PBEsol+D3(BJ) run on Li6S2Se (C2/m), As substituting for S, 1 in 8 (remark: doubtful: it includes the strain energy of another functional's geometry) finished: substitution energy = 3.8 eV
HISS run on Co2 La1 (No. 191), (11-20) facet, 3.9 Å slab (remark: doubtful: the cells may be in different spin or electronic states, so their differences needn't come from the stated change) finished: magnetic moment = 1.0 μB/atom
SOGGA run on ZrPdNiSn (F-43m), Nb substituting for Zr, 1 in 8 finished: density of states within about 0.4 eV of the Fermi level = 0.509 states/eV per atom
HSE12s run on Cd3 O8 Sn2 Zn1 (No. 44), Sn-site Al, 1 out of 4 finished: theoretical widest gap near the Fermi level = 1.639 eV, theoretical gap between filled and empty levels = 0.165 eV, largest spin moment on one atom = 0.507 μB
vdW-DF2 run on CaNi8 (I4/mmm), neutral N interstitial, 27-atom cell finished: density of states within about 0.4 eV of the Fermi level = 1.551 states/eV per atom, spin polarisation near the Fermi level = -32.15 %, net spin moment of the cell = 7.172 μB, largest spin moment on one atom = 0.438 μB
r2SCAN meta-GGA run on Fe2 Pt3 V1 (No. 123), (101) facet, 10.5 Å slab (remark: doubtful) finished: surface energy = 2.3 J/m2
SCAN+rVV10 run on H6 Rh1 Y1 (No. 166), Y-site Ba, 1 out of 4 (remark: doubtful: it includes the strain energy of another functional's geometry) finished: substitution energy = 2.5 eV
DFT (PBEsol) run on La8Ga6AlTl (Fmm2) finished: formation energy = -0.5 eV/atom
DFT (PBEsol) run on Nb5 W3 (No. 123), (110) facet, 11.4 Å slab finished: density of states within about 0.2 eV of the Fermi level = 0.956 states/eV per atom
optB86b-vdW run on Sr2CaO3 (P-3m1) finished: hole mass (harmonic mean over directions) = 0.840 m_e
HSE12s run on Al2 Cu1 Ni3 (No. 65), (100) facet, 3.5 Å slab (remark: doubtful: the k-mesh, or the interpolation on it, may be too coarse) finished: work function = 4.5 eV
vdW-DF3-opt1 run on La2 Sr2 Zn1 (No. 69) finished: density of states within about 0.4 eV of the Fermi level = 1.386 states/eV per atom
AM05 run on C49-titanium disilicide finished: density of states within about 0.4 eV of the Fermi level = 0.293 states/eV per atom
HSE06 hybrid DFT run on Ca1 Rh5 Y4 (No. 123), (110) facet, 9.6 Å slab finished: work function = 3.5 eV
DFT-LDA run on In1 O3 Sc1 (No. 160), (11-20) facet, 5.1 Å slab (remark: doubtful: it includes the strain energy of another functional's geometry) finished: surface energy = 1.6 J/m2
PET-OMat-S+D3(BJ) (machine-learned potential) run on Hg2 S2 Te3 Zn3 (No. 44) finished: volume = 27 Å³/atom
r2SCAN meta-GGA run on Ta2MoMnRu2 (I4mm) finished: formation energy = -0.1 eV/atom
DFT (PBEsol) run on Al1 Ga2 N2 P1 (No. 44) finished: elastic Debye temperature = 574.0 K
r2SCAN meta-GGA run on Ti2C (dititanium carbide) (No. 141), Ti-site Sn, 1 out of 16 finished: substitution energy = 2.6 eV
optB88-vdW run on CsHgFCl2 (P21/m), (010) surface, 6.7 Å film (remark: doubtful: the cells may differ in a second way, such as a distortion that only some of them made, so their differences needn't come from the stated change) finished: ionization potential = 6.3 eV
PET-OMAD-S (machine-learned potential) run on Hg4 S1 Se3 (No. 25), Se-site As (site 1 of 2), 1 out of 12 finished: substitution energy = 1.1 eV
MS-B86bl run on NaTl2AlF6 (Fm-3m), Zn substituting for Tl, 1 in 8 (remark: doubtful: it includes the strain energy of another functional's geometry) finished: substitution energy = 2.2 eV
HSE06 hybrid DFT run on BaBiSe3 (P-1), Te substituting for Se (5-fold site), 1 in 18 finished: theoretical widest gap near the Fermi level = 1.495 eV, theoretical gap between filled and empty levels = 1.495 eV [lab value: undoped BaBiSe3 (orthorhombic BaBiSe3 type, P212121): band gap = 0.9 eV (powder, 300 K, diffuse reflectance)]
DFT (PBEsol) run on CsCrP2S7 (C2), As substituting for S (site 1 of 4), 1 in 28 finished: substitution energy = 1.5 eV
HSE06 hybrid DFT run on Al3 Cu2 Hf1 Ni1 Sc2 (No. 38) finished: density of states within about 0.2 eV of the Fermi level = 0.354 states/eV per atom
PET-OMat-S (machine-learned potential) run on Ga3 Pd1 Sr2 (No. 187), neutral Ga-on-Pd antisite defect, relative to the pure elements, supercell of 24 atoms finished: formation energy = 0.6 eV
DFT-LDA run on Cu1 Ga1 O4 Pd1 (No. 74), neutral Cu-on-Pd antisite defect, supercell size: 28 atoms (remark: doubtful) finished: net spin moment of the cell = 0.471 μB, largest spin moment on one atom = 0.161 μB
HSE06 hybrid DFT run on Cd1 Te2 Zn1 (No. 5), Cd-site Ag (site 2 of 3), 1 out of 9 finished: theoretical widest gap near the Fermi level = 1.553 eV, theoretical gap between filled and empty levels = 0.000 eV
DFT (PBEsol) run on Ge4 Ni1 Pd3 Pt4 (No. 121) finished: formation energy = -0.4 eV/atom
PET-OMat-S (machine-learned potential) run on SrCa3Se4 (Imma) finished: formation energy = -2.0 eV/atom
r2SCAN meta-GGA run on Ta8Rh, (110) film, about 14 Å thick, with Nb for the outermost Ta finished: theoretical band gap = 0.0 eV
HSE06 hybrid DFT run on Ag2 Nb1 O6 Ta1 (No. 123) finished: volume = 12 Å³/atom